DFT results

Crystal; Symmetry; System; measured; Method; Remark; Result
iridium; -; at 4 gigapascals; Ir (Fm-3m) at ambient pressure: volume 14.15 Å³/atom (diffraction); PET-OMAD-S (machine-learned potential); -; volume 14 Å³/atom
HgMg2SSe2; I-4m2; -; -; DFT-PBEsol; -; computed smallest direct gap 1.025 eV
B3NP2; Imm2; -; -; PET-OMat-S (machine-learned potential); doubtful; "mean lattice thermal conductivity at 300 K 103.8 W/(m K); mean lattice thermal conductivity at 300 K with a single isotope of each element 109.0 W/(m K)"
macedonite (PTO); -; at 5 gigapascals; -; hybrid DFT (HSE06); -; computed band gap 2.8 eV
3R-cuprous aluminate; -; -; volume 10.04 Å³/atom (diffraction); DFT-PBEsol; -; volume 10 Å³/atom
HgAl2Te4; I-4; -; -; DFT-PBEsol; -; elastic Debye temperature 182.2 K
rocksalt strontium selenide; -; strained +2.25% in shear between [001] and [110]; unstrained SrSe (NaCl structure, Fm-3m): smallest direct gap 4.47 eV (2 K, at X); GW (G0W0 from PBEsol); -; computed smallest direct gap 4.008 eV
L21 InPd2Sc; -; -; -; DFT-PBEsol; -; "density of states within about 0.2 eV of the Fermi level 0.491 states/eV per atom; mean Fermi velocity 6.450 10⁵ m/s; shear modulus (Hill average) 42.22 GPa; Young's modulus (Hill average) 114.8 GPa; elastic constant C11 163.1 GPa; elastic constant C12 123.3 GPa"
MgTiS3 (magnesium titanium sulfide); R-3; -; -; PET-OMAD-S (machine-learned potential); without LO-TO splitting; top optical phonon 351 cm-1
gold; -; at 2 gigapascals; Au (Fm-3m) at ambient pressure: plasma energy 8.6 eV (Drude fit to optical data); PBE+D3; -; "density of states within about 0.2 eV of the Fermi level 0.281 states/eV per atom; mean Fermi velocity 13.48 10⁵ m/s; Drude plasma energy (mean over directions) 8.995 eV; resistivity times mean free path, ρλ (mean over directions) 8.340 10⁻¹⁶ Ω m²"
rocksalt calcium selenide; -; +3% strain along the [001] axis, no transverse cell relaxation; unstrained CaSe (NaCl structure, Fm-3m): band gap 3.85 eV (2 K, indirect, X-Gamma); DFT-PBEsol; -; computed band gap 1.9 eV
zincblende zinc sulphide; -; under uniaxial strain of +1% in the [110] direction; -; DFT-PBEsol; doubtful; mean transverse strain -0.278 %
α-tin; Fd-3m; -; volume 34.19 Å³/atom (diffraction); DFT (LDA); -; volume 34 Å³/atom
intermetallic HfTaCu2; P-6m2; -; -; DFT (r2SCAN); -; energy of formation 0.3 eV/atom
ordered Zn0.25Cd0.75Se; P-43m; -; -; Stillinger-Weber (force field); -; energy of mixing from ZnSe and CdSe in the F-43m structure 11.02 meV/atom
Cr3Si-type V3Ge; -; -; formation enthalpy -141.2 kJ/mol (cubic, 298 K); DFT-PBE; -; energy of formation -0.3 eV/atom
rocksalt scandium phosphide; -; -; -; rev-vdW-DF2; -; density of states within about 0.2 eV of the Fermi level 0.125 states/eV per atom
bismuth oxyselenide; I4/mmm; -; hole mass 2.41 m_e (single crystal, longitudinal, ARPES); DFT-PBE; -; hole mass (harmonic mean over directions) 0.490 m_e
LaAuGe (lanthanum gold germanide); P63mc; under uniaxial strain of +0.8% in the [0001] direction; -; DFT (r2SCAN); doubtful; density of states within about 0.2 eV of the Fermi level 0.220 states/eV per atom
cubic barium fluoride; -; at 5 gigapascals; BaF2 (Fm-3m) at ambient pressure: band gap 10.5 eV; DFT-PBE; -; computed band gap 6.9 eV
cadmium telluride; -; -2.4% equibiaxial strain in (001); unstrained CdTe (F-43m): band gap 1.44 eV (298 K); PBE0; -; computed band gap 2.1 eV
rocksalt lanthanum monotelluride; -; -3% equibiaxial strain in (111); unstrained LaTe (NaCl type, Fm-3m): resistivity 50 μΩ cm; DFT-PBEsol; -; phonon-limited resistivity at 300 K 20 μΩ cm
Cd3HgS4; P-4m2; -; -; PET-OMAD-S (machine-learned potential); -; volume 25 Å³/atom
elemental silver; -; -; volume 17.06 Å³/atom (diffraction); r2SCAN+D4; -; volume 17 Å³/atom